Simulation summary

vdW-DF-cx run on KNiRhCl6 [P-31m] (remark: doubtful: it includes the strain energy of another functional's geometry) finished: heat of formation = -1.19 eV per atom
CHGNet 0.3.0 (machine-learned potential) run on Na3Mn2BiO6 [C2/m], at 15 GPa finished: average volume per atom = 11.0 A^3/atom
DFT (LDA) run on rhombohedral Ba2Rh2Zn [R-3m] finished: DOS near E_F (about ±0.2 eV) = 0.775 states/eV per atom
rev-vdW-DF2 run on orthorhombic thiophosphoryl fluoride (PSF3) [Pmn2_1], at 6 GPa finished: computed direct band gap = 4.245 eV
HSE12s run on hexagonal ScAuGa [P-62m] finished: DOS near E_F (about ±0.2 eV) = 0.192 states/eV per atom
rev-vdW-DF2 run on orthorhombic AuAsS [Pca2_1], +1.5% biaxial strain in the (001) plane finished: strain energy = 3.068 meV atom⁻¹, mean in-plane stress σ_∥ (positive = tensile) = 1.518 GPa
CHGNet 0.3.0+D3(BJ) (machine-learned potential) run on Sb2Te3 [P-3m1], +1% uniaxial strain along [1-100] finished: average volume per atom = 31.5 A^3/atom [observed: unstrained Sb2Te3 (R-3m): volume = 31.24 Å³/atom (diffraction)]
DFT (r2SCAN) run on Bi2InO4F [C2/m], -1.6% biaxial strain in the (001) plane finished: threshold energy for strong absorption (10 per micrometer) = 3.855 eV, reflectance at 589 nm = 17.68 %, real part of the complex refractive index at 589 nm = 2.451, imaginary refractive index (589 nm) = 0.000, real part of the complex refractive index at 193 nm = 2.445, imaginary refractive index (193 nm) = 1.369